Crystal & Space group & Case & Method & Remark & Result & measured \\
\hline
BaNb2O6 & Pmma & +1.2% biaxial strain in the (001) plane & PET-OMat-S (machine-learned potential) & - & volume 15.0 Å³ per atom & unstrained BaNb2O6 (P21/c): volume 13.86 Å³/atom (diffraction) \\
zinc cyanamide & #194 & - & DFT-PBEsol & doubtful & hole mass (harmonic mean over directions) 1.111 m_e & - \\
Mn$_{4}$Pd$_{3}$Ni & #139 & on the lattice of Mn4Co3Ni & rVV10 & - & density of states within about 0.2 eV of the Fermi level 0.832 states/eV per atom; spin polarisation near the Fermi level -38.38 %; largest spin moment on one atom 3.494 μB; magnetocrystalline anisotropy (positive for an easy axis) 0.007 meV/atom; magnetocrystalline anisotropy per volume (positive for an easy axis) 0.098 MJ/m³; orbital moment of the most magnetic element 0.016 μB & - \\
InSn$_{3}$ & #122 & - & MACE-MPA-0 (machine-learned potential) & - & shear modulus (Hill average) 7.96 GPa; Young's modulus (Hill average) 22.38 GPa; elastic constant C11 56.34 GPa; elastic constant C12 35.98 GPa; elastic constant C13 24.15 GPa; elastic constant C33 71.59 GPa & - \\
C$_{26}$H$_{18}$Se$_{2}$ & #2 & at 4 GPa & r²SCAN+D3(BJ) & doubtful & mean electron mass 4.67 electron masses & - \\
Cs$_{2}$BaZn$_{2}$Se$_{4}$ & #12 & - & BEEF-vdW & - & bulk modulus 18 GPa & - \\
HgGaCl$_{4}$ & #2 & at 2 GPa & PBEsol+D3(BJ) & - & theoretical band gap 2.64 eV & - \\
CdZn$_{4}$S$_{2}$Se$_{3}$ & #44 & -3% biaxial strain in the (100) plane & hybrid DFT (HSE06) & - & volume 22.1 Å³ per atom & - \\
V4Zr & I4/m & - & DFT-PBEsol & - & density of states within about 0.2 eV of the Fermi level 1.596 states/eV per atom & - \\
Hg1 P4 Sc4 Te1 & R3m & - & DFT-PBEsol & - & energy of formation -1.01 eV per atom & - \\
C10CdMn2O10 & P-1 & - & rVV10 & without LO-TO splitting & top optical phonon 2040 cm⁻¹ & - \\
Y$_{6}$NbSe$_{12}$ & #148 & - & SOGGA & doubtful: it includes the strain energy of another functional's geometry & energy of formation -1.47 eV per atom & - \\
BePbPSb & #9 & - & PET-MAD-S 1.6 (machine-learned potential) & - & energy of formation 0.00 eV per atom & - \\
La2Ni2SnSiAs2 & P4mm & - & WC & - & density of states within about 0.2 eV of the Fermi level 0.605 states/eV per atom & - \\
Cu$_{2}$CdSnTe$_{4}$ & #39 & - & PET-MAD-S 1.6 (machine-learned potential) & - & volume 30.5 Å³ per atom & - \\
HfWCSi & #160 & at 20 GPa & DFT (r2SCAN) & - & mean Fermi velocity 3.705 10⁵ m/s & - \\
TaNbNi$_{2}$Si$_{2}$ & #31 & at 4 GPa & DFT-PBEsol & - & volume 13.0 Å³ per atom & - \\
Ti$_{3}$Ru$_{4}$Sb & #166 & - & DFT-PBEsol & - & theoretical band gap 0.00 eV & - \\
CoAg$_{2}$Sn$_{4}$ & #12 & - & PET-OMat-S (machine-learned potential) & - & volume 21.7 Å³ per atom & - \\
ZrSnSe$_{2}$S$_{2}$ & #81 & at 6 GPa & DFT (r2SCAN) & doubtful & hole mass (harmonic mean over directions) 0.843 m_e & - \\
Hf$_{4}$C$_{2}$AsSe & #187 & -1.5% biaxial strain in the (0001) plane & DFT (LDA) & - & density of states within about 0.2 eV of the Fermi level 0.307 states/eV per atom & - \\
VMnFe & #129 & - & MACE-MPA-0 (machine-learned potential) & - & shear modulus (Hill average) 85.27 GPa; Young's modulus (Hill average) 221.8 GPa; elastic constant C11 290.1 GPa; elastic constant C12 131.5 GPa; elastic constant C13 130.5 GPa; elastic constant C33 300.8 GPa & - \\
D019 MoCo$_{3}$ & - & +1% biaxial strain in the (0001) plane & PBEsol+SOC & - & density of states within about 0.2 eV of the Fermi level 0.794 states/eV per atom; largest spin moment on one atom 0.340 μB; largest orbital moment on one atom, in size 0.012 μB & - \\
BaLiBi & P63/mmc & - & PBEsol+D3 & - & mean electron mass 0.30 electron masses & - \\